## KSbSe₂ (space group P2/c)
GGA-PBE results
remark: without LO-TO splitting
ω_max(Γ): 211 cm^-1

## SnGeO4 (space group Cmmm)
PET-OMat-S (machine-learned potential) results
remark: without LO-TO splitting
ω_max(Γ): 739 cm^-1

## Pb3Zr2O7 (space group I4/mmm)
r2SCAN+rVV10 results
remark: without LO-TO splitting
ω_max(Γ): 712 cm^-1

## CrN₆Nb₂Ta₂W (space group P6̄)
PET-OMat-S (machine-learned potential) results
remark: without LO-TO splitting
ω_max(Γ): 667 cm^-1

## CoNi₃Pt₄Si₈ (space group Pm)
PET-OMat-S (machine-learned potential) results
remark: without LO-TO splitting
ω_max(Γ): 433 cm^-1

## FeCo2Pt4 (space group R-3m)
EAM (force field) results
remark: without LO-TO splitting
ω_max(Γ): 247 cm^-1

## Fe₂Ni₉Pt (space group P4/mmm)
EAM (force field) results
remark: without LO-TO splitting
ω_max(Γ): 309 cm^-1

## C₂GaV (space group R3m)
PET-MAD-S 1.6 (machine-learned potential) results
remark: without LO-TO splitting
ω_max(Γ): 784 cm^-1

## LaYO3 (space group P3m1), +2% biaxial strain in the (0001) plane
PET-MAD-S 1.6 (machine-learned potential) results
remark: without LO-TO splitting
ω_max(Γ): 484 cm^-1

## CuPt-ordered Ga2PAs (space group R3m), on the lattice of Al2PAs
GFN1-xTB (tight binding) results
remark: without LO-TO splitting
ω_max(Γ): 347 cm^-1

## wurtzite InN (space group P63mc)
GGA-PBE results
remark: without LO-TO splitting
ω_max(Γ): 544 cm^-1
experimental value: InN (F-43m): highest zone-centre phonon = 457 cm⁻¹ (film, Raman scattering)

## vacancy-ordered double perovskite Cs₂I₆Te, +2% axial strain in the [111] direction
GGA-PBEsol results
remark: without LO-TO splitting
ω_max(Γ): 163 cm^-1

## CsRbAu2 (space group P4/mmm)
GGA-PBE results
remark: without LO-TO splitting
ω_max(Γ): 80 cm^-1

## D022 ZrAl3 (space group I4/mmm)
GGA-PBE results
remark: without LO-TO splitting
ω_max(Γ): 332 cm^-1

## 2H-AgNiO₂ (space group P6₃/mmc)
PET-OMat-S (machine-learned potential) results
remark: without LO-TO splitting
ω_max(Γ): 572 cm^-1

## TaMo (space group Pm-3m), +5.4% shear strain between [001] and [110]
EAM (force field) results
remark: without LO-TO splitting
ω_max(Γ): 198 cm^-1